Computed values

We ran GGA-PBEsol on monoclinic Mg3ZrTi2N6 (space group C2/m, monoclinic) and found that its average volume per atom is 10.2 A^3/atom.
We ran HSE on Sr2LuWO6 (space group C2/m) and found that its average volume per atom is 13.6 A^3/atom.
When triclinic NiSe6IBr (space group P1, triclinic) is calculated with vdW-DF, the average volume per atom is 29.9 A^3/atom.
We ran LDA on InGa3Sb4 (space group R3m) and found that its average volume per atom is 29.3 A^3/atom.
We ran GGA-PBEsol on Ni3IrCo4 (space group C222) (remark: doubtful: it relaxed to a cell whose proportions differ from the given one's by over 8%) and found that its average volume per atom is 10.9 A^3/atom.
We ran vdW-DF3-opt1 on herzenbergite (SnS) (at p = 4.5 GPa) and found that its average volume per atom is 22.0 A^3/atom. Measurements on SnS (Pnma) at ambient pressure find a volume of 24.31 Å³/atom (diffraction).
We ran GAM on trigonal In2Ga2As3Sb (space group P3m1, trigonal) (at p = 1.5 GPa) and found that its average volume per atom is 28.7 A^3/atom.
We ran r²SCAN on orthorhombic In4AlP3Sb2 (space group Imm2, orthorhombic) (at p = 6 GPa) and found that its average volume per atom is 25.9 A^3/atom.
When stannite Cu2CdGeSe4 (space group I-42m, tetragonal) ((001) biaxial strain, ε = -3.6%) is calculated with PBE0+SOC, the average volume per atom is 22.7 A^3/atom.
We ran PET-OMat-S (machine-learned potential) on BaSe2S (space group P-421m) and found that its average volume per atom is 29.0 A^3/atom.
When chalcopyrite BeGeN2 is calculated with r²SCAN, the average volume per atom is 9.2 A^3/atom.
We ran r²SCAN on trigonal Sr3S2Te (space group P-3m1, trigonal) and found that its average volume per atom is 30.8 A^3/atom.